Calculated properties

TiCu4Cd in F-43m, on the lattice of ZrCu4Cd by DFT (LDA) -> N(E) within ~0.2 eV of EF 0.371 states/eV per atom
Pb4Zn2Se3Te3 in C2/m, under an applied pressure of 4.5 GPa by SOGGA -> volume 25 A^3/atom
NaAlSiO4 in I-4 by SevenNet-l3i5 (machine-learned potential) -> volume 14 A^3/atom [expt.: NaAlSiO4 (P32): volume = 13.44 Å³/atom (300 K, diffraction)]
MgAsP in C222, +0.75% shear strain between [001] and [010] by DFT-PBEsol -> onset energy of strong light absorption (abs. coeff. 10/μm) 1.973 eV, reflectance (589 nm) 40.14 %, n(589 nm) 4.365, extinction coefficient k at 589 nm 0.620, n(193 nm) 1.219, extinction coefficient k at 193 nm 2.437
C10H7N3 in P-1 by PET-MAD-S 1.6+D3(BJ) (machine-learned potential) -> volume 10 A^3/atom [expt.: volume = 10.36 Å³/atom (114 K, diffraction)]
AuCoO2 in P63/mmc, under uniaxial strain of -2.25% in the [0001] direction, other dimensions fixed by DFT-HSE06 -> mean NN distance 1.936 Å
Ag4Cu5Al3 in P3m1 by SOGGA -> N(E) within ~0.4 eV of EF 0.267 states/eV per atom
Ga3AlPBi3 in Pmm2 by PET-MAD-S 1.6 (machine-learned potential) -> volume 29 A^3/atom
strontium zincate in R-3m, (10-10) in-plane biaxial strain of -1% by DFT-HSE06 -> calculated Eg (direct) 4.448 eV, directionally averaged hole effective mass (harmonic mean) 1.357 m_0, total energy per atom referenced to zero strain 1.863 meV per atom, mean in-plane normal stress in the tension-positive convention -1.450 GPa [expt.: SrZnO2 (Pnma): band gap = 3.95 eV (nanostructure, optical absorption edge)]
In4GaP3As2 in Imm2 by DFT-PBEsol -> onset energy of strong light absorption (abs. coeff. 10/μm) 1.762 eV, reflectance (589 nm) 42.01 %, n(589 nm) 4.316, extinction coefficient k at 589 nm 1.229, n(193 nm) 1.083, extinction coefficient k at 193 nm 2.481
C3H3BrN2O3 in P21/m, (001) in-plane biaxial strain of -1% by HISS -> effective mass of electrons 3.56 m_0
Co2Ni9As in P4/mmm by PET-OMat-S (machine-learned potential) -> ΔEf 0.0 eV per atom